DFT results

| formula | space group | system | method | result | observed |
|---|---|---|---|---|---|
| GeSiC2 | R3m | - | PBE+D3 | ΔH_f 0.31 eV per atom | - |
| MgCuCl4 | - | sheet | PBE | magnetic moment per atom 0.17 Bohr magnetons per atom | - |
| monoclinic Cd5Pb3Te8 | Cm | keeping the Cd5Hg3Te8 lattice | PBE+D3(BJ) | calculated VBM–CBM gap 0.79 eV | - |
| trigonal K2Sn2CS | P3m1 | +4.5% [1-100]/[0001] shear strain | PBE | mean nearest-neighbor separation 2.673 Å; minimum first-shell coordination distance d_min of C 2.281 Å; maximum first-shell bond length around carbon 2.284 Å | - |
| trigonal HgZn3S2Se2 | P3m1 | - | PBEsol | bulk modulus K 66 GPa | - |
| hexagonal WSeS | P-6m2 | ε_[11-20] = -2.25%, uniaxial | PBE | hole effective mass m_h* harmonically averaged over directions 0.845 m0 | - |
| orthorhombic Sn2GeSiO8 | Pmmm | +4.5% [010]/[100] shear strain | PBE0 | calculated direct band gap 3.679 eV | - |
| trigonal Ga2BAl3N6 | P31m | - | HSE06@PBE | calculated VBM–CBM gap 4.77 eV | - |
| trigonal Au3Bi2PS6 | P-3m1 | - | LDA | average DOS within approximately ±0.4 eV of the Fermi level 0.264 states/eV per atom | - |
| HfSSe | - | sheet | PBE | E_vac − E_VBM 5.81 eV | - |
| orthorhombic AgAlO2 | - | +2.4% biaxial strain parallel to (010) | MACE-MPA-0 (machine-learned potential) | E_strain 5.676 meV atom⁻¹; average in-plane stress (σ_xx + σ_yy)/2 (tensile > 0) 2.892 GPa | - |
| monoclinic Cd3HgTe4 | Cm | +2% biaxial strain parallel to (100) | HSE06@PBE | calculated direct band gap 0.707 eV | Cd0.75Hg0.25Te (alloy, F-43m): optical gap = 1.15 eV (film, electrodeposited as x = 0.72, annealed at 300 C with Hg loss, optical absorption) |
| CdSn3Zn2O6 | P4mm | - | rev-vdW-DF2 | cell volume per atom 17.2 Å^3/atom | - |
| δ1-MoN | - | ε_[1-100] = +1%, uniaxial | PET-MAD-S 1.6 (machine-learned potential) | minimum optical phonon frequency ω_min at the Γ point (imaginary modes negative) 299.3 1/cm | - |
| tetragonal FeCoNi6 | P4/mmm | - | SevenNet-l3i5 (machine-learned potential) | minimum optical phonon frequency ω_min at the Γ point (imaginary modes negative) 145.3 1/cm | - |
| MnFe3 | Pm-3m | - | r2SCAN+rVV10 | average DOS within approximately ±0.2 eV of the Fermi level 0.619 states/eV per atom; Fermi-surface average of v_F 4.189 10⁵ m/s; spin polarisation of the electronic states near the Fermi level -53.54 %; largest local magnetic moment (spin contribution) 3.573 μ_B | - |
| cuprite-type Ag2O | Pn-3m | - | PBE | v_L (polycrystal) 3.225 km s⁻¹; v_t (polycrystal) 0.480 km s⁻¹; Θ_D (elastic) 61.57 K | Debye temperature = 90 K |
| WZrSe3Te | P3m1 | - | SCAN | average DOS within approximately ±0.2 eV of the Fermi level 0.342 states/eV per atom | - |
| GaP | R-3m | - | HSE06@PBE | calculated direct band gap 1.863 eV | GaP (zincblende, F-43m): smallest direct gap = 2.78 eV (300 K, at zone centre) |
| monoclinic ZrGeO4 | P21/c | - | MACE-MPA-0 (machine-learned potential) | cell volume per atom 11.4 Å^3/atom | ZrGeO4 (I41/a): volume = 10.41 Å³/atom (diffraction) |
| hexagonal Ga2SeS | P63mc | -0.5% biaxial strain parallel to (0001) | PBEsol+D3(BJ) | cell volume per atom 21.8 Å^3/atom | - |
| In3GaSe3S | P3m1 | -1.6% biaxial strain in the (0001) plane | PET-OMat-S+D3(BJ) (machine-learned potential) | cell volume per atom 26.7 Å^3/atom | - |
| SrVSn2Si2 | Amm2 | on the lattice of SrTiSn2Si2 | PBEsol | mean nearest-neighbor separation 2.730 Å; ⟨d⟩ from the V site to its 7 NNs 2.975 Å | - |
| orthorhombic Eu2AgSi3 | Fddd | - | PBE+U | cell volume per atom 23.3 Å^3/atom | volume = 22.85 Å³/atom (diffraction) |
| orthorhombic PbWO5 | Amm2 | - | MACE-MPA-0 (machine-learned potential) | cell volume per atom 15.7 Å^3/atom | - |
| h-BN | - | ε_[1-100] = -0.8%, uniaxial | rev-vdW-DF2 | cell volume per atom 8.9 Å^3/atom | unstrained BN (P63/mmc): volume = 9.04 Å³/atom (diffraction) |
| MgSnN2 | P3m1 | - | PBE | bulk modulus K 113 GPa | - |
| tetragonal CuIn3 | P4/mmm | - | PBE | ρλ product along [001] 10.14 10⁻¹⁶ Ω m² | - |
| monoclinic PtPdNi2Ge4 | Pm | +1.5% [100]/[010] shear strain | vdW-DF-cx | calculated VBM–CBM gap 0.00 eV | - |
| NaBiO3 | R3c | - | LDA | bulk modulus K 103 GPa | - |
| trigonal Pd2Ni2SeSTe2 | P3m1 | - | PET-OMat-S (machine-learned potential) | cell volume per atom 18.2 Å^3/atom | - |
| SnZrSe4 | I-4 | +3% biaxial strain in the (001) plane | GLLB-SC | CBM effective mass 0.64 m0 | - |